CuO [Fm-3m] was studied in r²SCAN, where its volume equals 9 Å³ per atom. Experiment gives CuO (C2/c) a volume of 10.11 Å³/atom (diffraction).

WPdSi [Pnma] (-1% biaxial strain in the (001) plane) was studied in GGA-PBE, where its volume equals 15 Å³ per atom.

tetragonal TeSe [P4/mmm] was studied in PET-MAD-S 1.6 (machine-learned potential), where its volume equals 27 Å³ per atom.

Within GGA-PBEsol, NaCl-type MoN is found to have a volume of 10 Å³ per atom. In experiments on MoN (P63mc), the volume is 10.01 Å³/atom (diffraction).

trigonal In2NAs [P3m1] was studied in PBE+D3, where its volume equals 22 Å³ per atom.

Within MS2, hcp Hf is found to have a volume of 22 Å³ per atom. When it is measured, the volume is 22.35 Å³/atom (diffraction).

trigonal Ge5Si [P3m1] (under an applied pressure of 1.5 GPa) was studied in PET-OMat-S (machine-learned potential), where its volume equals 23 Å³ per atom.

Within SevenNet-l3i5 (machine-learned potential), orthorhombic AgGaO2 [Cmmm] is found to have a volume of 15 Å³ per atom. In the lab, AgGaO2 (Pna21) shows a volume of 13.59 Å³/atom (293 K, diffraction).

orthorhombic TiCo2NiSi2 [Pmc2_1] (uniaxial strain ∥ [100]: +1.5%) was studied in GGA-PBEsol, where its volume equals 11 Å³ per atom.

Mg2Pb3S4Se [Imm2] (+2% biaxial strain in the (001) plane) was studied in GGA-PBEsol, where its volume equals 24 Å³ per atom.

orthorhombic Ni5AuZn6 [Pmmm] ((100) plane strained biaxially by +2%) was studied in GGA-PBEsol, where its volume equals 12 Å³ per atom.

tetragonal LiAg2Al [P4/mmm] (P4/mmm ordering, 33% unlike pairs) was studied in PET-MAD-S 1.6 (machine-learned potential), where its volume equals 16 Å³ per atom. Experimentally, LiAg2Al (Fm-3m) has a volume of 15.74 Å³/atom (diffraction).

Within SCAN, SiC [P-6m2] is found to have a volume of 9 Å³ per atom. In experiments on SiC (24-layer polytype, R3m), the volume is 10.37 Å³/atom (diffraction).

Within r²SCAN, cubic Zr3VO8 [Pm-3m] (under an applied pressure of 8 GPa) is found to have a volume of 10 Å³ per atom.

Within PET-OMat-S+D3(BJ) (machine-learned potential), InTe [R3m] is found to have a volume of 35 Å³ per atom. Measurements on InTe (Fm-3m) find a volume of 29.22 Å³/atom (diffraction).

Within PET-MAD-S 1.6 (machine-learned potential), rhombohedral Ti2RuFeO6 [R3] (uniaxial strain ∥ [11-20]: -1.5%) is found to have a volume of 10 Å³ per atom.

Within PET-OMat-S (machine-learned potential), InGaN2 [R-3m] is found to have a volume of 11 Å³ per atom.

orthorhombic Sc3Al2GaN6 [Pmm2] was studied in r²SCAN, where its volume equals 10 Å³ per atom.

rhombohedral Mn4Co3AgO12 [R-3] was studied in PBE+U, where its volume equals 10 Å³ per atom.

Within PET-MAD-S 1.6 (machine-learned potential), monoclinic ordered Ta0.25Nb0.75C [C2/m] (under an applied pressure of 1.5 GPa) is found to have a volume of 11 Å³ per atom.

Within PET-OMat-S (machine-learned potential), monoclinic NbWV2O8 [P2/m] (uniaxial strain ∥ [100]: -1%) (remark: doubtful: it relaxed to a cell whose proportions differ from the given one's by over 8%) is found to have a volume of 12 Å³ per atom.

NaCl (uniaxial strain ∥ [111]: +3%) was studied in PET-OMat-S (machine-learned potential), where its volume equals 23 Å³ per atom. In the lab, unstrained NaCl (Fm-3m) shows a volume of 21.99 Å³/atom (293 K, diffraction).

Within GGA-PBEsol, TiTaC2 [P4/mmm] is found to have a volume of 10 Å³ per atom.

Within SevenNet-0 (machine-learned potential), tetragonal ordered Hf0.75Zr0.25O2 [I-42m] is found to have a volume of 11 Å³ per atom.

Within GGA-PBE, Cd4S3Se [Amm2] is found to have a volume of 27 Å³ per atom.

Within PET-OMAD-S+D3(BJ) (machine-learned potential), monoclinic In6PAs4Sb [Pm] ((001) plane strained biaxially by -1%) is found to have a volume of 27 Å³ per atom.

Cs2ClI [R-3m] was studied in MACE-MPA-0 (machine-learned potential), where its volume equals 51 Å³ per atom.

Within PET-OMat-S (machine-learned potential), AuAlHf2O6 [Pmm2] (at 5 GPa) is found to have a volume of 13 Å³ per atom.

tetragonal GeBi2Te4 [I-4m2] was studied in GGA-PBE, where its volume equals 34 Å³ per atom. In the lab, GeBi2Te4 (R-3m) shows a volume of 29.61 Å³/atom (diffraction).

Within r²SCAN, 2H-AlP (uniaxial strain ∥ [1-100]: +2%) is found to have a volume of 21 Å³ per atom.

tetragonal Sr2TiPbO6 [P4/mmm] was studied in GGA-PBE, where its volume equals 14 Å³ per atom.

Within MACE-MPA-0 (machine-learned potential), NaCu7O4 [C2/m] is found to have a volume of 14 Å³ per atom.